Within PBE+D3(BJ), InGaSSe [P-3m1] (biaxially strained by +1.2% in the (0001) plane) (remark: without LO-TO splitting) is found to have a highest optical phonon frequency at Γ of 297 1/cm.
HfMoSi2C4 [P3m1] was studied in PET-OMat-S (machine-learned potential) (remark: without LO-TO splitting), where its highest optical phonon frequency at Γ equals 861 1/cm.
Within MACE-MPA-0 (machine-learned potential), fluorite-type SnO2 (remark: without LO-TO splitting) is found to have a highest optical phonon frequency at Γ of 529 1/cm. In the lab, SnO2 (rutile, P42/mnm) shows a highest zone-centre phonon of 782 cm⁻¹ (single crystal, B2g, Raman active).
hcp Re [P63/mmc] (biaxially strained by +1.5% in the (0001) plane) was studied in PET-OMAD-S (machine-learned potential) (remark: without LO-TO splitting), where its highest optical phonon frequency at Γ equals 152 1/cm.
β-brass (CuZn) was studied in DFT (PBEsol) (remark: without LO-TO splitting), where its highest optical phonon frequency at Γ equals 213 1/cm.
zinc-blende CdS [F-43m] (-1.5% uniaxial strain along [001]) was studied in DFT (PBEsol) (remark: without LO-TO splitting), where its highest optical phonon frequency at Γ equals 237 1/cm. In the lab, CdS (F-43m) shows a highest zone-centre phonon of 246 cm⁻¹ (film, 4.1 nm, 100 K, in situ resonant Raman).
Within DFT (PBE), HfZrGe2O8 [I-4m2] (remark: without LO-TO splitting) is found to have a highest optical phonon frequency at Γ of 861 1/cm.
Within vdW-DF-cx, Sc2I3Br3 [R3] (remark: without LO-TO splitting) is found to have a highest optical phonon frequency at Γ of 279 1/cm.